DFT results

We ran DD-PBE0 on aluminum gallium sulfide (AlGaS5) in I-4, tetragonal and found that its calculated band gap is 2.8 eV.

We ran DFT-PBEsol on hafnium digermanide (HfGe2) in Cmcm, orthorhombic and found that its volume is 17 Å³/atom. As measured, HfGe2 (Cmcm) has a volume of 18.03 Å³/atom (diffraction).

We ran hybrid DFT (HSE06) on intermetallic KLi2Bi in R-3m, rhombohedral and found that its calculated band gap is 0.7 eV.

We ran PET-MAD-S 1.6 (machine-learned potential) on scheelite-type barium tungstate in I41/a, tetragonal (under biaxial strain of -2% in the (001) plane) and found that its volume is 17 Å³/atom.

We ran DFT-PBEsol on rubidium sodium lithium hydride (Rb2Na3LiH6) in C2, monoclinic and found that its bulk modulus is 18 GPa.

We ran DFT-PBEsol on intermetallic NiPt2Cu2Ga in P2/m, monoclinic and found that its density of states within about 0.4 eV of the Fermi level is 0.529 states/eV per atom, its highest zone-centre vibration of the computed cell is 253.1 cm⁻¹ and its energy of mixing from Ni3Cu2Ga and Pt3Cu2Ga in the Cmmm structure is -17.58 meV/atom.

We ran LAK on Sc2RuAgC in P4/mmm and found that its density of states within about 0.2 eV of the Fermi level is 0.578 states/eV per atom.

When tungsten gallium phosphide (W2GaP) in P4mm, tetragonal (at the lattice parameters of W2SiP) is calculated with hybrid DFT (HSE06) (remark: without LO-TO splitting), the highest zone-center phonon frequency is 341 cm-1.

When silver zinc gallium sulfide (AgZn2GaS4) in I-42m, tetragonal is calculated with DFT (r2SCAN), the volume is 21 Å³/atom.

When BeCuAgGeS4 in I-4, tetragonal (at the lattice parameters of BeCuAgGeSe4) is calculated with MACE-MPA-0 (machine-learned potential) (remark: without LO-TO splitting), the highest zone-center phonon frequency is 399 cm-1.

When cobalt nickel germanide (CoNiGe4) in R-3m, rhombohedral (pressurized to 7.5 GPa) is calculated with MACE-MPA-0 (machine-learned potential), the volume is 15 Å³/atom.

We ran SevenNet-0 (machine-learned potential) on MnPd2 in C2/m (remark: not the ground state) and found that its bulk modulus is 107 GPa.